Calculated properties

When CdS in P6<sub>3</sub>/mmc, #194 is calculated with LDA, the energy difference ΔE with respect to the zincblende phase is 84.01 meV per atom.
We ran HSE06 on AlGa<sub>2</sub>Sb<sub>3</sub> in Cm, #8 (Imm2 order) (remark: doubtful: it includes the strain energy of another functional's geometry) and found that its total-energy difference E − E(ordered Cc) is 0.020 meV per atom.
We ran PBE on L11 PtCu in R-3m and found that its atomic volume is 14 Å^3/atom.
We ran PBE on B2 NiAl in Pm-3m (+0.5% biaxial strain in the (001) plane) and found that its computed bandgap energy is 0.0 eV. In experiments on unstrained NiAl (CsCl structure, Pm-3m), the band gap is 0 eV (metallic, no gap).
When Heusler SnCo<sub>2</sub>Ti is calculated with r²SCAN, the ⟨v<sub>F</sub>⟩ is 4.506 10⁵ m/s and the largest atomic spin magnetic moment is 1.236 Bohr magnetons. When it is measured, the ordered moment is 1.03 μB (for Co, Moment per Co).
When HfS<sub>3</sub> in P2<sub>1</sub>/m, #11 is calculated with HSE06@PBE, the computed bandgap energy is 2.0 eV. As measured, HfS3 (P21/m) has an optical gap of 2.8 eV (ZrSe3 type, optical absorption).
When GaBP<sub>2</sub> in R3m, #160 (-1% biaxial strain in the (0001) plane) is calculated with PBE, the out-of-plane strain ε<sub>⊥</sub> for the (0001) orientation is 0.333 %.
When ordered Mg<sub>0.75</sub>Zn<sub>0.25</sub>Se in C2/m, #12 is calculated with MACE-MPA-0 (machine-learned potential), the atomic volume is 20 Å^3/atom.
When In<sub>3</sub>ScFe<sub>2</sub>S<sub>8</sub> in R-3m, #166 is calculated with PW91, the computed bandgap energy is 0.0 eV.
We ran PBE on ScYSi<sub>2</sub>O<sub>7</sub> in C2, #5 (remark: doubtful) and found that its direction-averaged hole mass m<sub>h</sub> (harmonic mean) is 2.463 mₑ.
When TiCl<sub>4</sub> in P2/c, #13 (on the lattice of ZrCl4) is calculated with LDA (remark: doubtful), the direction-averaged hole mass m<sub>h</sub> (harmonic mean) is 3.095 mₑ.
When ordered Si<sub>0.5</sub>Sn<sub>0.5</sub> in Imm2, #44 is calculated with PBEsol, the formation energy is 0.1 eV per atom.
When zincblende SnTe is calculated with PET-OMAD-S (machine-learned potential), the relative energy (rocksalt phase = 0) is 361.7 meV per atom.
When ordered Mg<sub>0.25</sub>Zn<sub>0.75</sub>O in I-42m, #121 (+1.5% biaxial strain in the (100) plane) is calculated with PBE, the lowest q = 0 optical phonon frequency ν<sub>opt</sub> (minus sign if imaginary) is 134.3 cm-1.
When Na4SnO4 in P-1 is calculated with mBJ, the computed bandgap energy is 4.9 eV.
We ran MACE-MPA-0 (machine-learned potential) on hexagonal La2O3 in P-3m1 (+1% uniaxial strain along [11-20]) and found that its atomic volume is 17 Å^3/atom. Measurements on unstrained La2O3 (Ia-3) find a volume of 18.62 Å³/atom (diffraction).
When BaCaF4 in R-3m is calculated with r²SCAN, the atomic volume is 17 Å^3/atom.
When ZrHfCN in R3m, #160 (-0.8% biaxial strain in the (0001) plane) is calculated with PBEsol, the out-of-plane strain ε<sub>⊥</sub> for the (0001) orientation is 0.503 %.
We ran PBEsol on HfLaNO<sub>2</sub> in I2<sub>1</sub>2<sub>1</sub>2<sub>1</sub>, #24 and found that its electron band mass is 0.64 mₑ.
When AlScGa<sub>4</sub>In<sub>2</sub>Se<sub>12</sub> in P1, #1 (+1.5% biaxial strain in the (010) plane) is calculated with RPBE (remark: doubtful: it includes the strain energy of another functional's geometry), the ΔE vs. the undeformed cell is -4.119 meV per atom.
When SnGe<sub>3</sub>Si<sub>2</sub>N<sub>8</sub> in Pm, #6 (+2.4% uniaxial strain along [100], other dimensions held) is calculated with PBEsol (remark: doubtful), the direction-averaged hole mass m<sub>h</sub> (harmonic mean) is 1.655 mₑ and the ΔE vs. the undeformed cell is 5.772 meV per atom.
We ran LDA on ordered Sn<sub>0.125</sub>Si<sub>0.875</sub> in P-43m, #215 (+0.5% biaxial strain in the (001) plane) and found that its ΔE vs. the undeformed cell is 0.507 meV per atom and its average of the two in-plane principal stresses (tension taken as positive) is 0.743 GPa.
We ran PBE on NiPtRu<sub>2</sub> in P4mm, #99 (-2.4% biaxial strain in the (001) plane) and found that its electronic density of states near the Fermi level (within about 0.2 eV) is 1.166 states/eV per atom, its ⟨v<sub>F</sub>⟩ is 3.889 10⁵ m/s, its ΔE vs. the undeformed cell is 22.19 meV per atom and its average of the two in-plane principal stresses (tension taken as positive) is -11.41 GPa.
When CuAu-ordered Ga<sub>0.5</sub>Al<sub>0.5</sub>N is calculated with PBE+D3(BJ), the atomic volume is 11 Å^3/atom.